Computed values

Crystal  Space group  System  Functional  Remark  Result  measured
ordered Al0.8Ga0.2As  I-4  -  PBE0  -  calculated min. direct gap 3.174 eV  -
C6H12N2S4  P-1  -  LDA  -  calculated min. direct gap 0.423 eV  -
C6H8N2O2  P2_1/c  P = 4.5 GPa  LDA  -  calculated min. direct gap 2.093 eV  -
Pb2MoWO8  I-4  -  B1WC  -  calculated min. direct gap 4.309 eV  -
tin phosphide Sn3P4  P-43m  -0.8% equibiaxial strain in (111)  HSE  -  calculated min. direct gap 1.510 eV; optical transition energy (median) 4.460 eV; elastic strain energy 0.253 meV atom⁻¹; mean in-plane stress (negative in compression) -0.996 GPa  -
InAt  Fm-3m  -  HSE  -  calculated min. direct gap 1.295 eV; hole effective mass mh* harmonically averaged over directions 0.219 m_0; shear modulus (VRH average) 6.07 GPa; Young's modulus (Voigt–Reuss–Hill average) 15.89 GPa; C11 33.95 GPa; C12 3.80 GPa  -
magnesium lanthanum titanium oxide MgLa2TiO6  R-3  -  r²SCAN  -  calculated min. direct gap 3.779 eV  -
barium calcium bismuth oxide BaCa4Bi2O2  Pmm2  -  GGA-PBEsol  -  calculated min. direct gap 0.231 eV  -
C8H6N2O2Se4  P-1  in the unit cell of C8H6N2O2S4  rVV10  -  calculated min. direct gap 0.448 eV  -
Te2SeSO8  Cm  uniaxial strain ∥ [010]: -0.5%  GW (G0W0@r2SCAN)  -  calculated min. direct gap 4.871 eV  -
trirutile-type MgBi2O6  -  +2% equibiaxial strain in (001)  HSE  -  calculated min. direct gap 0.981 eV; optical transition energy (median) 6.817 eV  unstrained MgBi2O6 (P42/mnm): optical gap 1.61 eV (diffuse reflectance)
COTe  R3m  uniaxial strain ∥ [11-20]: -1%  HSE06+D3  -  calculated min. direct gap 4.136 eV; elastic strain energy 0.126 meV atom⁻¹; σ (uniaxial, tension positive) -0.054 GPa  -
In5GaAs3Sb3  Pmm2  -0.75% equibiaxial strain in (100)  M08-SO  -  calculated min. direct gap 0.818 eV  -
K2HgGeSe4  I-42m  -  HSE12  -  calculated min. direct gap 2.937 eV  -
zinc aluminum tin nitride ZnAl2SnN4  Pm  -  LDA  -  calculated min. direct gap 0.861 eV  -
C14H8S6  P2_1/c  P = 4 GPa  HSE06+D3(BJ)  doubtful: the cell isn't fully relaxed  calculated min. direct gap 1.826 eV; hole effective mass mh* harmonically averaged over directions 1.598 m_0  -
TeO2  C2/c  [100], [010] shear strain component = +1.5%  HSE06+D3  -  calculated min. direct gap 4.723 eV; hole effective mass mh* harmonically averaged over directions 1.032 m_0; elastic strain energy 0.163 meV atom⁻¹; shear component of the stress tensor 0.224 GPa  unstrained TeO2 (alpha-TeO2 (paratellurite), P41212): smallest direct gap 3.79 eV (powder, diffuse reflectance spectroscopy)
bismuth fluoride BiF3  P6_3/mmc  P = 10 GPa  r2SCANh  -  calculated min. direct gap 6.974 eV; optical transition energy (median) 9.621 eV  -
cesium sodium lithium bromide Cs2NaLi2Br5  P1  uniaxial strain ∥ [100]: -3%  HSE  -  calculated min. direct gap 5.511 eV  -
Bi2Sb4SeTe8  P3m1  -  PBE0  -  calculated min. direct gap 1.000 eV  -
MgTaVO6  Cm  -  LDA+U  -  calculated min. direct gap 2.580 eV  -
lithium tin fluoride Li2SnF6  P-31m  -  HSE  -  calculated min. direct gap 7.787 eV  -
barium hafnium sulfide Ba4Hf3S10  I4/mmm  -  N12  -  calculated min. direct gap 1.097 eV  -
C34H42N6NiS4  P-1  P = 2 GPa  rVV10  doubtful: the cell isn't fully relaxed  calculated min. direct gap 0.411 eV  -
Ge2S3H2  R-3  at 3 GPa  RS-DDH  -  calculated min. direct gap 3.677 eV  -
SrPbZn2O2S2  P3m1  -  rev-vdW-DF2  -  calculated min. direct gap 2.242 eV  -
HgSb2SeSCl2  Cm  +1% biaxial strain in the (100) plane  GW (G0W0@HSE06)  -  calculated min. direct gap 2.510 eV  -
Sn2SeTe  Pmn21  -  evGW@r2SCAN  -  calculated min. direct gap 1.169 eV  -
LaSO  Cmce  [100], [001] shear strain component = +3.6%  GW (G0W0@r2SCAN)  -  calculated min. direct gap 3.858 eV  -
Ga3Se2S  P3m1  -  DD-RSH-CAM  -  calculated min. direct gap 2.215 eV  -
SbCl5  P2_1/c  P = 1 GPa  HSE06+D3(BJ)  -  calculated min. direct gap 2.951 eV; hole effective mass mh* harmonically averaged over directions 2.096 m_0  -
Li4OBr2  I4/mmm  -  AM05  -  calculated min. direct gap 4.795 eV  -